{"formula": "orthorhombic HMn2O4", "sg": "Pmc21", "xc": "a study of an altermagnet's splitting in HSE06 (with r2SCAN+U's k-mesh correction)", "HSE06 mean altermagnetic band splitting [eV]": 0.011}
{"formula": "orthorhombic calcium magnesium silicide", "sg": "Pnma", "xc": "LAK", "theoretical E_gap [eV]": 0.3, "experimental value": "band gap 0.26 eV (photoemission)"}
{"formula": "K2AgF5", "sg": "P4/mmm", "xc": "r²SCAN", "ΔE_f [eV per atom]": -2.1}
{"formula": "cubic F6LiMo", "sg": "Fm-3m", "xc": "GGA-PBE", "ΔE_f [eV per atom]": -2.7}
{"formula": "monoclinic BiNdO6Ra2", "sg": "C2/m", "xc": "r2SCAN+rVV10", "volume per atom [Å³ per atom]": 17}
{"formula": "cubic MnOs", "sg": "Pm-3m", "case": "no spin", "xc": "r²SCAN", "crystal density [g/cm³]": 16.34, "cohesive energy per atom [eV per atom]": 5.08, "electronic density of states at the Fermi level N(E_F) [per eV per atom]": 1.85}
{"formula": "hexagonal chromium trifluoride", "sg": "P6/mmm", "xc": "r2SCAN+U", "total magnetic moment per atom [μB/atom]": 0.0}
{"formula": "trigonal bismuth telluride iodide", "sg": "P3m1", "xc": "a fit to the RPA's screening (on r2SCAN's bands)", "screening wave vector [Å⁻¹]": 1.15}
{"formula": "LiCaN", "sg": "P-62m", "xc": "r²SCAN", "ΔE_f [eV per atom]": -0.7, "experimental value": "LiCaN (Pnma): formation enthalpy -217 kJ/mol (powder, high-temperature oxide melt drop solution calorimetry)"}
{"formula": "triclinic lithium molybdate(IV)", "sg": "P-1", "xc": "r2SCAN+U+rVV10", "volume per atom [Å³ per atom]": 9}
{"formula": "orthorhombic BCoCr", "sg": "Pnma", "xc": "GGA-PBE", "volume per atom [Å³ per atom]": 9}
{"formula": "hexagonal B2PZr2", "sg": "P-6m2", "xc": "r²SCAN", "ΔE_f [eV per atom]": -1.1}
{"formula": "orthorhombic KMn2P2", "sg": "Pnma", "xc": "r²SCAN", "crystal density [g/cm³]": 3.41, "formation energy with respect to competing phases [meV atom⁻¹]": 136, "cohesive energy per atom [eV per atom]": 3.36, "electronic density of states at the Fermi level N(E_F) [per eV per atom]": 0.35}
{"formula": "trigonal EuLi2Te2", "sg": "P-3m1", "xc": "GGA-PBE", "ΔE_f [eV per atom]": -1.3}
{"formula": "tetragonal CuNi3", "sg": "P4/nmm", "xc": "r²SCAN", "crystal density [g/cm³]": 9.27, "formation energy with respect to competing phases [meV atom⁻¹]": 15, "cohesive energy per atom [eV per atom]": 4.45, "electronic density of states at the Fermi level N(E_F) [per eV per atom]": 0.88}
{"formula": "monoclinic Fe3Si2", "sg": "C2/m", "xc": "r²SCAN", "total magnetic moment per atom [μB/atom]": 0.0}
{"formula": "tetragonal B4CeRe4", "sg": "P42/n", "xc": "r²SCAN", "total magnetic moment per atom [μB/atom]": 0.1}
{"formula": "trigonal Cs2F6Th", "sg": "P-3", "xc": "r²SCAN", "total magnetic moment per atom [μB/atom]": 0.0}
{"formula": "rocksalt strontium sulphide", "sg": "Fm-3m", "xc": "diffusion Monte Carlo on cohesion (with LDA's fixed nodes)", "DMC cohesive energy [eV per atom]": 4.76, "experimental value": "cohesive energy 4.65 eV per atom (from formation heats)"}
{"formula": "trigonal CrF6KNi", "sg": "P-31c", "case": "element: Ni", "xc": "harmonic phonons (r2SCAN+U+rVV10, with PBEsol+U's Born charges)", "lowest q = 0 optical phonon wavenumber at the r2SCAN+U level (negative for an unstable mode) [cm⁻¹]": 50, "highest zone-centre mode frequency from r²SCAN+U, neglecting LO–TO splitting [cm⁻¹]": 591, "lowest vibrational frequency among modes that double the unit cell (r2SCAN with Hubbard U, negative for an unstable mode) [cm⁻¹]": 34, "largest imaginary phonon frequency (r2SCAN+U, reported as negative, 0 if none) [cm⁻¹]": 0, "highest lattice vibrational frequency from r2SCAN with a Hubbard U correction [cm⁻¹]": 592, "average vibrational frequency from r2SCAN with a Hubbard U correction [cm⁻¹]": 289}
{"formula": "inverse perovskite lithium strontium hydride", "sg": "Pm-3m", "xc": "GGA-PBE", "total magnetic moment per atom [μB/atom]": 0.0}
{"formula": "monoclinic brownmillerite BiFe2KO5", "xc": "r2SCAN+U", "largest local moment [μB]": 3.68, "volume magnetization μ_0M [T]": 0.00, "ferromagnetic stabilization energy relative to the lowest competing magnetic order [meV per magnetic atom]": -263}
{"formula": "vacancy-ordered double perovskite thallium hexachlorozirconate", "xc": "r2SCAN+rVV10", "total magnetic moment per atom [μB/atom]": 0.0}
{"formula": "rhombohedral Br2GeLa2", "sg": "R-3m", "xc": "r2SCAN+rVV10", "ΔE_f [eV per atom]": -1.7}
{"formula": "trigonal Cd2EuSb2", "sg": "P-3m1", "xc": "r²SCAN", "total magnetic moment per atom [μB/atom]": 1.4, "experimental value": "saturation moment per atom 1.39 μB (trigonal layered, CaAl2Si2 type, single crystal, 1.8 K, SQUID magnetization)"}
{"formula": "triclinic BrMoTe4", "sg": "P-1", "xc": "HSE", "theoretical E_gap [eV]": 1.2}
{"formula": "monoclinic AlLi4NbO6", "sg": "C2", "xc": "r²SCAN", "ΔE_f [eV per atom]": -2.7}
{"formula": "orthorhombic CsCuO", "sg": "Cmcm", "xc": "r2SCAN+rVV10", "volume per atom [Å³ per atom]": 25, "experimental value": "volume 25.60 Å³/atom (diffraction)"}
{"formula": "BeSO4", "sg": "I-4", "case": "start: r²SCAN", "xc": "GW (G0W0@r2SCAN)", "theoretical E_gap [eV]": 11.1}
{"formula": "K2PdCl4", "sg": "P4/mmm", "xc": "HSE", "theoretical E_gap [eV]": 3.1, "experimental value": "optical gap 1.83 eV (single crystal, 8 K, optical absorption)"}
{"formula": "cubic zinc rhodate", "sg": "Fd-3m", "xc": "HSE", "theoretical E_gap [eV]": 2.9, "experimental value": "band gap 2.1 eV (normal spinel, approximate value, ligand-field gap)"}
{"formula": "tetragonal P2SiSn", "sg": "I-42d", "xc": "HSE", "volume per atom [Å³ per atom]": 21}